DFT results

## KLaNiN$_2$ (space group C2/m)
r2SCAN meta-GGA results
atomic volume: 20 Å3/atom

## Sc$_2$SnSe$_5$ (space group C2/m)
r²SCAN+rVV10 results
calculated bandgap: 0.3 eV

## Li3MgMn4SiAs3 (space group Pmm2)
r2SCAN meta-GGA results
D$_{calc}$: 4.17 g cm⁻³
cohesive energy per atom: 3.28 eV/atom
DOS(E$_F$): 0.038 per eV per atom

## Li$_2$HgSiTe$_4$ (space group I$\bar{4}$)
r²SCAN+rVV10 results
G: 11 GPa
Young's modulus of elasticity: 30 GPa

## Nb$_7$Ge (space group Pmna)
r2SCAN meta-GGA results
D$_{calc}$: 8.48 g cm⁻³
energy relative to the most stable decomposition products: 5 meV per atom
cohesive energy per atom: 6.30 eV/atom
DOS(E$_F$): 0.87 per eV per atom

## ScFe$_6$Ga$_6$ (space group Immm)
r2SCAN meta-GGA results
atomic volume: 14 Å3/atom
experiment: volume 13.99 Å³/atom (diffraction)

## MnInO(AsO$_4$) (space group C2/c)
r²SCAN+U+rVV10 results
total magnetic moment per atom: 0.0 μ_B/atom

## CrAl$_4$C$_4$ (space group P2$_1$/m)
DFT (PBEsol) results
total magnetic moment per atom: 0.0 μ_B/atom

## CuGaO (space group C2/m)
r2SCAN meta-GGA results
D$_{calc}$: 7.28 g cm⁻³
energy relative to the most stable decomposition products: 58 meV per atom
cohesive energy per atom: 4.34 eV/atom
DOS(E$_F$): 0.12 per eV per atom

## GeBO$_3$ (space group Cm)
r2SCAN meta-GGA results
G: 10 GPa
Young's modulus of elasticity: 27 GPa

## Zr$_2$TiO$_6$ (space group I4$_1$/amd)
r2SCAN meta-GGA results
E$_{form}$: -3.5 eV/atom

## La$_2$GdO$_4$ (space group P$\bar{3}$m1)
r2SCAN meta-GGA results
bulk modulus K: 98 GPa